Computed values

Formula  Symmetry  Case  Method  Remark  Result  measured
BeZnSTe  R3m  -  DFT-LDA  -  calculated energy band gap 0.7 eV  -
InPS2Se2  No. 5  -  B1WC  -  calculated energy band gap 2.9 eV  -
CaGa3La2  No. 123  -  DFT-LDA  -  mean density of states in a window of roughly ±0.2 eV centred on E_F 0.802 states/eV per atom  -
Be3Zn2S3Se2  R3m  -  DFT (r2SCAN)  -  static dielectric constant ε_0 8  -
MoRh2Zn  No. 123  -  DFT (r2SCAN)  without LO-TO splitting  highest-frequency Γ mode without LO–TO splitting 244 1/cm  -
hcp elemental manganese  No. 194  -  DFT (r2SCAN)  -  volume per atom 10 Å3/atom  Mn (I-43m): volume 12.20 Å³/atom (diffraction)
AlBiCd2O6  No. 146  -  hybrid DFT (HSE06)  -  average electron effective mass 0.25 mₑ  -
Ba3O9Y4  No. 148  on the lattice of Ba3In4O9  PBE0-1/3  -  calculated energy band gap 6.9 eV  unstrained Ba3O9Y4 (R3): band gap 5.59 eV (powder, diffuse reflectance)
BaSrMgAs2  Cmc21  at 1 GPa  DFT (r2SCAN)  -  volume per atom 30 Å3/atom  -
magnesium boronitride  No. 194  +1.5% uniaxial strain along [1-100]  DFT-LDA  -  calculated min. direct gap 1.229 eV  -
Sc3In3AlGaN8  P2/m  -  hybrid DFT (HSE06)  -  calculated energy band gap 2.5 eV  -
CdGeIn2Sb4  No. 121  -  B1WC  -  volume per atom 32 Å3/atom  -